| Compound | Space group | Case | experimental value | Theory | Remark | Result |
|---|---|---|---|---|---|---|
| HfPdPtAl | No. 216 | - | - | SCAN | - | formation energy -1.14 eV per atom |
| NiAs-type TiSb | No. 194 | - | volume 22.91 Å³/atom (diffraction) | r²SCAN+SOC | - | volume 22.0 Å³ per atom |
| CaMnCl4 | P2/m | - | - | PBEsol+DMFT | - | largest lasting moment of a d shell in the paramagnet 4.877 μB; largest instantaneous moment of a d shell 4.889 μB |
| velikite (Cu<sub>2</sub>HgSnS<sub>4</sub>) | - | ε<sub>biax</sub> = -3% in the (001) plane, all other strains zero | - | r2SCAN meta-GGA | - | energy relative to the unstrained cell 20.66 meV/atom; mean in-plane stress, positive in tension -5.322 GPa |
| Ta4ZrFe5 | P4/mmm | at 6 GPa | - | DFT (PBEsol) | - | bulk modulus 246 GPa |
| Rh<sub>3</sub>Al<sub>4</sub> | No. 166 | - | - | DFT-LDA | - | density of states within about 0.2 eV of the Fermi level 0.477 states/eV per atom |
| CoCu11 | C2/m | - | - | HSE06 hybrid DFT | - | volume 12.1 Å³ per atom |
| Mn<sub>2</sub>VGa<sub>3</sub> | No. 123 | - | - | PBEsol+DMFT | - | largest lasting moment of a d shell in the paramagnet 2.922 μB; largest instantaneous moment of a d shell 3.226 μB |
| Ta<sub>4</sub>Fe<sub>2</sub>B | No. 227 | - | - | DFT (PBE) | - | computed gap between filled and empty bands at the mesh's k-points, which can be wider than the band gap (0 if under 0.1 eV) 0.00 eV |
| C7H8N4Te | P21 | - | - | BEEF-vdW | doubtful | electron effective mass 5.90 electron masses |
| CoPdZrSi2 | C2 | - | - | HSE06 hybrid DFT | doubtful: it includes the strain energy of another functional's geometry | formation energy -0.75 eV per atom |
| AuPdSn<sub>4</sub> | No. 119 | - | - | r2SCAN meta-GGA | - | volume 23.3 Å³ per atom |
| LuYTl6 | P4/mmm | - | - | DFT-LDA | doubtful: it includes the strain energy of another functional's geometry | formation energy -0.28 eV per atom |
| Cd3Hg4S3Se4 | R3m | - | - | MACE-MPA-0 (machine-learned potential) | - | lowest optical phonon at the zone centre (negative if imaginary) -74.44 cm⁻¹ |
| Fe3Cu2Co2 | C2/m | on the lattice of Ru3Cu2Co2 | - | DFT (PBEsol) | - | magnetic moment 1.58 μB per atom |
| ordered AlP<sub>0.4</sub>As<sub>0.6</sub> | No. 119 | at 4 gigapascals | - | HSE06 hybrid DFT | - | lattice constant a 3.898 Å; lattice constant c 27.53 Å; density 3.348 g/cm³; mean distance to the nearest neighbour 2.381 Å; shortest distance from Al to its first shell of neighbours 2.352 Å; longest distance from Al to its first shell of neighbours 2.409 Å |